Computed values

Compound	Space group	Case	lab value	Functional	Result
copper nickel antimonide (CuNiSb)	P4/nmm	-	-	r2SCAN meta-GGA	density 8.796 g/cm³; mean distance to the nearest neighbour 2.556 Å; lattice constant a 3.951 Å; lattice constant c 5.903 Å; mean distance from the Cu site to its 13 nearest neighbours 2.993 Å
Y2Pt3CuAl2	P3m1	-	-	r2SCAN meta-GGA	density 9.913 g/cm³; mean distance to the nearest neighbour 2.664 Å; lattice constant a 4.316 Å; lattice constant c 9.144 Å; mean distance from the Cu site to its 11 nearest neighbours 2.837 Å
Cs3RbTeHI	I4mm	-	-	HSE06 hybrid DFT	density 3.722 g/cm³; mean distance to the nearest neighbour 3.306 Å; lattice constant a 5.718 Å; lattice constant c 20.19 Å; mean distance from Cs to its nearest neighbour 2.990 Å; mean distance from Rb to its nearest neighbour 3.739 Å
YOBr	P4/nmm	-	a = 3.838, c = 8.241 Å	r2SCAN meta-GGA	density 4.849 g/cm³; mean distance to the nearest neighbour 2.544 Å; lattice constant a 3.840 Å; lattice constant c 8.584 Å; mean distance from the Y site to its 4 nearest neighbours 2.226 Å
InGaAl₂P₃Sb	Cm	-	-	HSE06 hybrid DFT	density 3.984 g/cm³; mean distance to the nearest neighbour 2.422 Å; lattice constant a 13.38 Å; lattice constant b 4.060 Å; lattice constant c 7.058 Å; β of the conventional cell 99.86 °
Hf-Zr-Cr-Mo compound HfZrCrMo₃	R3m	-	-	r2SCAN meta-GGA	density 9.763 g/cm³; mean distance to the nearest neighbour 2.763 Å; lattice constant a 5.313 Å; lattice constant c 12.72 Å; mean distance from Cr to its 6 nearest neighbours 2.617 Å; mean distance from Mo to its 6 nearest neighbours 2.643 Å
Ba₂Sr₂AsSbCl₂	P2/m	-	-	HSE06 hybrid DFT	density 4.067 g/cm³; mean distance to the nearest neighbour 3.224 Å; lattice constant a 7.926 Å; lattice constant b 4.761 Å; lattice constant c 8.213 Å; β of the conventional cell 109.1 °
CdSiPAs	I212121	-	-	r2SCAN meta-GGA	density 4.537 g/cm³; mean distance to the nearest neighbour 2.369 Å; lattice constant a 5.763 Å; lattice constant b 5.843 Å; lattice constant c 10.71 Å; mean distance from the Cd site to its 4 nearest neighbours 2.608 Å
MgY2SnN4	I-42m	-	-	r2SCAN meta-GGA	density 4.836 g/cm³; mean distance to the nearest neighbour 2.146 Å; lattice constant a 5.120 Å; lattice constant c 9.873 Å; mean distance from the Y site to its 4 nearest neighbours 2.245 Å
Fe-Pt-Ni compound Fe₂Pt₃Ni	C2/m	-	-	DFT (PBEsol)	density 15.76 g/cm³; mean distance to the nearest neighbour 2.620 Å; lattice constant a 8.236 Å; lattice constant b 3.810 Å; lattice constant c 5.281 Å; β of the conventional cell 106.1 °
Ba-Ni-Ga compound BaNiGa₂	R-3m	-	-	r2SCAN meta-GGA	density 6.152 g/cm³; mean distance to the nearest neighbour 2.713 Å; lattice constant a 4.171 Å; lattice constant c 18.03 Å; mean distance from the Ni site to its 6 nearest neighbours 2.466 Å
lonsdaleite (C)	P6₃/mmc	-	a = 2.518, c = 4.178 Å (polycrystal, XRD); C (phase not stated): density = 3.5 g/cm³ (293 K, higher of two allotrope values)	r2SCAN meta-GGA	density 3.526 g/cm³; mean distance to the nearest neighbour 1.537 Å; lattice constant a 2.503 Å; lattice constant c 4.169 Å; mean distance from the C site to its 4 nearest neighbours 1.543 Å
zinc-blende CdS	F-43m	-1% uniaxial strain along [001]	unstrained CdS (cubic, F-43m): density = 4.82 g/cm³	r2SCAN meta-GGA	density 4.732 g/cm³; mean distance to the nearest neighbour 2.544 Å; shortest distance from Cd to its first shell of neighbours 2.544 Å; longest distance from Cd to its first shell of neighbours 2.544 Å; mean transverse strain 0.427 %
Hf-Ni compound HfNi₅	Cmmm	-	-	r2SCAN meta-GGA	density 10.98 g/cm³; mean distance to the nearest neighbour 2.490 Å; lattice constant a 3.647 Å; lattice constant b 10.71 Å; lattice constant c 3.654 Å; mean distance from the Ni site to its 12 nearest neighbours 2.556 Å
ZnAl2Se4	P-42m	-	ZnAl2Se4 (I-4): density = 4.37 g/cm³ (direct experimental density, not x-ray)	r2SCAN meta-GGA	density 4.317 g/cm³; mean distance to the nearest neighbour 2.417 Å; lattice constant a 5.449 Å; lattice constant c 5.638 Å; mean distance from the Al site to its 4 nearest neighbours 2.410 Å
zirconium hafnium nitride (Zr₃HfN₂)	Amm2	-	-	r2SCAN meta-GGA	density 8.335 g/cm³; mean distance to the nearest neighbour 2.249 Å; lattice constant a 3.290 Å; lattice constant b 7.661 Å; lattice constant c 7.592 Å; mean distance from the Hf site to its 3 nearest neighbours 2.232 Å
La-Ir-Ag compound La₂Ir₂Ag	Immm	-	-	r2SCAN meta-GGA	density 11.22 g/cm³; mean distance to the nearest neighbour 2.798 Å; lattice constant a 4.577 Å; lattice constant b 5.921 Å; lattice constant c 8.410 Å; mean distance from the Ag site to its 4 nearest neighbours 2.820 Å
barium gallium vanadium oxide (Ba₂GaVO₆)	Fm-3m	-	-	r2SCAN meta-GGA	density 6.626 g/cm³; mean distance to the nearest neighbour 2.099 Å; lattice constant a 7.897 Å; mean distance from the V site to its 6 nearest neighbours 1.910 Å
BeAlSiP₃	Cc	-	-	r2SCAN meta-GGA	density 2.422 g/cm³; mean distance to the nearest neighbour 2.219 Å; lattice constant a 11.08 Å; lattice constant b 6.392 Å; lattice constant c 7.100 Å; β of the conventional cell 121.1 °
half-Heusler ScPdBi	F-43m	-	a = 6.43 Å (half-Heusler (MgAgAs type), single crystal, X-ray diffraction)	r2SCAN meta-GGA	density 8.841 g/cm³; mean distance to the nearest neighbour 2.801 Å; lattice constant a 6.469 Å; mean distance from the Bi site to its 4 nearest neighbours 2.801 Å
Ca-Pt-Cu compound CaPtCu₄	P-6m2	-	-	r2SCAN meta-GGA	density 8.816 g/cm³; mean distance to the nearest neighbour 2.572 Å; lattice constant a 5.071 Å; lattice constant c 4.139 Å; mean distance from the Ca site to its 18 nearest neighbours 3.158 Å
Sc-Co-Pt compound Sc₃CoPt₂	P4/mmm	-	-	DFT (PBEsol)	density 9.828 g/cm³; mean distance to the nearest neighbour 2.754 Å; lattice constant a 3.176 Å; lattice constant c 9.784 Å; mean distance from the Pt site to its 14 nearest neighbours 2.983 Å
BaNiPF	P4/nmm	-	-	r2SCAN meta-GGA	density 5.454 g/cm³; mean distance to the nearest neighbour 2.434 Å; lattice constant a 4.066 Å; lattice constant c 9.061 Å; mean distance from the Ni site to its 4 nearest neighbours 2.259 Å
Ti₃Se₅Te	P3m1	-	-	r²SCAN+D3(BJ)	density 5.417 g/cm³; mean distance to the nearest neighbour 2.568 Å; lattice constant a 3.565 Å; lattice constant c 18.55 Å; mean distance from the Ti site to its 6 nearest neighbours 2.582 Å